In3Se4 (space group Fd-3m) / linear response in r2SCAN / total EPC strength: 0.95
Fe7Al3 (space group C2/m) / DFT (r2SCAN) / volume: 12.3 Å³ per atom
Li3MgNi4O8 (space group R-3m, no. 166) / DFT (r2SCAN) / bulk modulus: 160 GPa
manganotapiolite (MnTa2O6) / r2SCAN+U / magnetization M: 0.00 μB/atom
TbCuOS (space group P4/nmm, no. 129) / DFT (r2SCAN) (remark: 4f moments left out) / magnetization M: 0.00 μB/atom
Tl2TeS3 (space group Pnma) / DFT (r2SCAN) / crystal density: 6.08 g/cm3 / ΔE vs. competing phases: -35 meV atom⁻¹ / energy of cohesion: 2.83 eV per atom
Y3BeGe2 (space group Pnma, no. 62), (001) face / r2SCAN+rVV10 / surface energy σ: 1.38 J m-2
Sr2SiS4 (space group P21/m, no. 11) / hybrid DFT (HSE06) / calculated band gap Eg: 3.95 eV [measured: optical gap = 4.35 eV (roughly, the onset of absorption, at an unstated temperature, by diffuse reflectance, on a powder)]
Tl3NbSe4 (space group I-43m, no. 217) / r2SCAN+rVV10 / shear modulus: 8 GPa / Young modulus: 21 GPa
CdZn4S5 (space group R3m, no. 160) / r2SCAN+rVV10 / magnetization M: 0.00 μB/atom
zinc-blende GaAs (space group F-43m, no. 216), temperature: 600 / Boltzmann equation in r2SCAN / direction-averaged lattice contribution to the thermal conductivity at 600 K from Boltzmann transport theory at the r2SCAN level: 19.43 W/(m·K) / minimum over directions of the lattice thermal conductivity κl at 600 K from r2SCAN Boltzmann transport: 19.43 W/(m·K) / max/min LTC anisotropy at 600 K (DFT-r2SCAN + BTE): 1.00 / average relative linewidth ⟨Γ/ω⟩ at 600 K from the r2SCAN phonon Boltzmann equation: 1.15 %
Zr5Sn3Si (space group P63/mcm, no. 193) / r2SCAN+rVV10, for the best-conducting or the mean polarisation (remark: above a zero of ε1 at 1.15 eV that is too damped to count) / lowest plasmon excitation energy (polarization-averaged or polarized along the best-conducting direction): 16.66 eV